hcp Co [P63/mmc] / DFT (LDA) / elastic tensor component C33 516 GPa / elastic tensor component C44 120 GPa / elastic tensor component C66 126 GPa; vs measured: C33 357 GPa (single crystal, ultrasound), C44 75.5 GPa (hcp, single crystal), C66 70.6 GPa (hexagonal, single crystal, 298 K)
tetragonal GdC₂ / optB86b-vdW / V/N 14.3 Å³/atom
orthorhombic Cd₂SnO₄ [Pbam] / hybrid DFT (HSE06) / calculated lowest direct bandgap 2.11 eV
tetragonal IrO₂ [P4₂/mnm] / HSE06+D3 / site-resolved spin magnetic moment of Ir 0.42 Bohr magnetons
scheelite-type CaMoO₄ / PBE+D3 / V/N 13.1 Å³/atom; vs measured: volume 12.99 Å³/atom (298 K, diffraction)
cubic MgO [Fm3̄m] / rVV10 / modulus of elasticity in shear (isotropic) 120 GPa / polycrystalline elastic modulus E 285 GPa / isotropic Poisson's ratio 0.188 / elastic tensor component C11 275 GPa / elastic tensor component C12 91.5 GPa / elastic tensor component C13 91.5 GPa; vs measured: shear modulus 130.8 GPa, Young's modulus 310 GPa (at room temperature, on a single crystal), Poisson's ratio 0.175 (cubic, 293 K, polycrystal average from single-crystal data), C11 296.8 GPa (single crystal, Brillouin light scattering), C12 92 GPa (cubic, single crystal, 298 K)
2H-WSe₂ / DFT (r2SCAN) / ΔEf -0.61 eV atom⁻¹; vs measured: formation enthalpy -190 kJ/mol, or -0.64 eV per atom (at 298 K)
lawrencite (FeCl₂) / HSEsol / V/N 22.8 Å³/atom; vs measured: volume 21.91 Å³/atom (diffraction)
orthorhombic MgIn₂S₄ [Imma] / B3LYP / calculated electronic band gap 2.01 eV
trirutile NiTa₂O₆ / RPBE / total (electronic + ionic) dielectric constant 37.8; vs measured: static permittivity 25 (ceramic, microwave frequency)
gamma-CuI, after r2SCAN+rVV10 structural relaxation / hybrid DFT (HSE06) / calculated lowest direct bandgap 2.72 eV; vs measured: band gap 3.0 eV (approximate)
cubic Bi₁₂GeO₂₀ [I23], at the r2SCAN geometry / r²SCAN0 / calculated lowest direct bandgap 4.97 eV
zircon-type ZrSiO₄ / DFT-PBEsol / elastic tensor component C33 466 GPa / elastic tensor component C44 104 GPa / elastic tensor component C66 46.3 GPa; vs measured: C33 490.8 GPa (single crystal, 295 K, adiabatic), C44 113.6 GPa (zircon, single crystal, set iii of three), C66 48.2 GPa (zircon)
tetragonal BaCuTeF [P4/nmm] / r²SCAN+D3 / V/N 22.6 Å³/atom
tetragonal Fe₂As [P4/nmm] / DFT (r2SCAN) / cohesive energy per atom 4.09 eV atom⁻¹
monoclinic Ba₃Sr₂Ti₅O₁₅ [C2/m] / DFT (r2SCAN) / lattice parameter a 16.828 Å / b 5.615 Å / unit-cell edge length c 6.877 Å